Computed values

formula  space group  case  method  remark  ionization energy [eV]  measured
HfZrSnSe6  -  sheet  HISS  -  6.81  -
(001)-oriented rubidium permanganate surface  Pnma  3.8 Å film  r²SCAN  -  7.64  -
ordered GeSb2S0.5Te3.5  Pm  freestanding sheet, 1 layer  r2SCAN+rVV10  doubtful  5.65  -
NiCuC4N4  -  neutral C vacancy in a sheet, 20-atom cell  r²SCAN  doubtful  6.50  -
Sn3PtS8  P2/m  freestanding sheet, 2 layers  revTPSS  -  6.47  -
Ag2HgGeSSe3  Cm  (010) surface, 8.3 Å film  MS-B86bl  -  5.86  -
(010)-oriented Ca2CdBi2 surface  Cmc21  17.5 Å film  vdW-DF3-opt1  -  3.36  -
SbAsO3  -  neutral Sb vacancy in a sheet, 30-atom cell  r²SCAN  doubtful  6.78  -
(110)-oriented ordered RbMg0.5Cd0.5F3 surface  Fm-3m  9.0 Å film  r²SCAN  -  7.28  -
(11-20)-oriented ordered Ga0.8Al0.2As0.8Sb0.2 surface  R3m  6.1 Å film  optPBE-vdW  -  5.17  -
MgCd4O5  I4/mmm  (110) surface, 4.6 Å film  r²SCAN  -  4.77  -
ordered GeS0.5Se0.5  Pmc21  freestanding sheet, 3 layers  HSE06@PBE  doubtful  4.99  GeS0.5Se0.5 (alloy, Pnma): ionisation energy = 5.6 eV (XPS)
AgBSe2  -  neutral antisite Ag on the Se sublattice (3-fold site) in a sheet, 32-atom cell  HSE12  doubtful  4.86  -
Cs2SnBr4I2  I4/mmm  (101) surface, 12.8 Å film  HSE  -  6.62  -
ordered PtS0.5Se1.5  -  freestanding sheet  r2SCAN+rVV10  doubtful  6.22  -
Sn2Te3  Pnma  freestanding sheet, 1 layer  HSE12  -  5.40  -
(100)-oriented ordered PbS0.6Se0.2Te0.2 surface  Imm2  4.3 Å film  HISS+SOC  -  4.72  -
(010)-oriented GaAl2N3 surface  Cc  4.7 Å film  GGA-PBEsol  -  5.36  -
Mg2Cd3Te5  C2  (100) surface, 15.3 Å film  HSE03  -  5.63  -
Pb2HgS3  C2/m  (100) surface, 12.0 Å film  r²SCAN  -  4.74  -
(100)-oriented Cd2HgS2Se surface  Cmc21  18.9 Å film  HSE  -  6.21  -
(11-20)-oriented KYO2 surface  P63/mmc  6.9 Å film  r²SCAN  -  3.42  -
(100)-oriented ST12 germanium surface  -  5.9 Å film, hydrogen-capped  optB88-vdW  -  5.31  -
ScTlGeCl6  -  (11-20) film, about 10 Å thick (on the ordered crystal's own axes), with Br for the outermost Cl  GGA-PBEsol  -  6.59  -